PET-OMAD-S (machine-learned potential) predicts that Zr2V2Ge3 [C2/m] has an incompressibility of 137 GPa.

HSE predicts that monoclinic Sr2MgIn3 [Cm, no. 8] has an electronic density of states near the Fermi level (within about 0.2 eV) of 0.337 states/eV per atom.

vdW-DF-cx predicts that rhombohedral Ba3Mo2O9 [R-3m, no. 166] has a polycrystalline shear modulus in the Voigt-Reuss-Hill approximation of 63.56 GPa, a Young's modulus (Voigt–Reuss–Hill average) of 160.1 GPa, an elastic stiffness coefficient c11 of 225.5 GPa, an elastic stiffness coefficient c12 of 72.43 GPa and an elastic stiffness coefficient c13 of 59.33 GPa.

HISS predicts that tetragonal SrTiNiAs2 [I-4m2, no. 119] (constrained to the SrVNiAs2 lattice) (remark: doubtful) has a computed E_g of 0.4 eV.

rev-vdW-DF2 predicts that orthorhombic tin(II) bromide [Pnma, no. 62] (under uniaxial strain of -3% in the [001] direction) has an average volume per atom of 31 Å3/atom.

GGA-PBEsol predicts that scheelite-type calcium molybdate has an average volume per atom of 13 Å3/atom. Measurements on it find a volume of 12.98 Å³/atom (diffraction).

GGA-PBEsol predicts that orthorhombic Ni2In [Cmcm, no. 63] (under uniaxial strain of +3% in the [100] direction) has an electronic density of states near the Fermi level (within about 0.2 eV) of 0.709 states/eV per atom, a strain energy per atom of 2.221 meV atom⁻¹ and an axial stress under uniaxial loading (tensile positive) of 2.035 GPa.

HSE gives tetragonal Cu2GaVS4 [I-4, no. 82] (remark: doubtful: it includes the strain energy of another functional's geometry) a formation energy from the elements of -0.8 eV per atom.

vdW-DF-C09 gives orthorhombic PdNi2AgIn2 [Cmmm, no. 65] an electronic density of states near the Fermi level (within about 0.2 eV) of 0.575 states/eV per atom.

r²SCAN predicts that Ba2ScC4 [I4/mmm] has an average volume per atom of 20 Å3/atom.

MACE-MPA-0 (machine-learned potential) predicts that Cu2SnTe3 [Cmc21] (-1% biaxial strain in the (001) plane) has a strain energy per atom of 1.418 meV atom⁻¹ and an average in-plane stress (tensile positive) of -0.780 GPa.

AK13 gives tetragonal Ag2AlBO4 [I-4, no. 82] an average ε_∞ of 3.771, a zero-frequency electronic refractive index (directional average) of 1.942 and a double refraction (n_e − n_o) of -0.017.

evGW@r2SCAN predicts that B2PAs [R3m] (-2.4% biaxial strain in the (10-10) plane) has a computed E_g of 1.5 eV.

r²SCAN gives Rb4CuAu3O8 [Cm] an electron band mass of 2.61 m_e.

HSE06+D3(BJ) gives trigonal Zr2VS4Se2 [P3m1, no. 156] (at 6 GPa) a magnetic moment of 0.1 μB per atom.

rev-vdW-DF2 gives PtMo2Se2Te4 [P-6m2] (+1% biaxial strain in the (0001) plane) a computed E_g of 0.0 eV.

GGA-PBEsol predicts that rhombohedral TaRh [R-3m, no. 166] has a longitudinal wave velocity of the polycrystalline aggregate of 4.639 km/s, a transverse sound velocity v_t of the polycrystalline aggregate of 2.073 km/s and a θ_D^el of 278.9 K.

mBEEF gives Cd2Al3GaS8 [C2] (remark: doubtful: it includes the strain energy of another functional's geometry) a formation energy from the elements of -1.1 eV per atom.

LAK gives CdZn5O6 [P3m1] (remark: doubtful: it includes the strain energy of another functional's geometry) a formation energy from the elements of -1.7 eV per atom.

vdW-DF3-opt1 predicts that CaZn2O3 [Pmmn] has an electron band mass of 0.29 m_e.

r2SCANh gives orthorhombic KCO2H [Cmcm, no. 63] (biaxially strained by -2% in the (100) plane) (remark: doubtful: the result may owe much to the strain of another method's geometry) an E_onset (α = 10 μm⁻¹) of 7.044 eV.

LAK predicts that trigonal Ni2Pd4Cu3Sn3 [P3m1, no. 156] (remark: doubtful: it includes the strain energy of another functional's geometry) has a formation energy from the elements of -0.1 eV per atom.

HSE06+D3(BJ) gives monoclinic C6F4S4 [P21/c, no. 14] a formation energy from the elements of -0.3 eV per atom.

rev-vdW-DF2 gives WMoSSe2Te [P3m1] (+2% biaxial strain in the (0001) plane, other dimensions held) a strain energy per atom of 10.66 meV atom⁻¹ and an average in-plane stress (tensile positive) of 3.961 GPa.

PBE0@PBE predicts that KAsHf2O6 [Amm2] (at 6 GPa) has a computed E_g of 5.9 eV.

optB88-vdW predicts that orthorhombic InB3N4 [Amm2, no. 38] has an electron band mass of 0.31 m_e.

r²SCAN predicts that orthorhombic Sr2BiTaO6 [Amm2, no. 38] has an average volume per atom of 23 Å3/atom.

r²SCAN gives YTiTa2O8 [I-4] a magnetic moment of 0.1 μB per atom.

PET-OMat-S (machine-learned potential) gives cubic Nb4Ti4Ru4Al3Ga [P-43m, no. 215] a formation energy from the elements of -0.3 eV per atom.

LDA+U gives monoclinic copper cadmium tin selenide [C2, no. 5] an electronic density of states near the Fermi level (within about 0.4 eV) of 0.453 states/eV per atom.

GGA-PBEsol gives orthorhombic SrP6 [Fddd, no. 70] a longest center-to-vertex distance in the Sr coordination polyhedron of 3.253 Å.

MACE-MPA-0 (machine-learned potential) predicts that MnFe4Pt2Ni [Pm] has a formation energy from the elements of -0.1 eV per atom.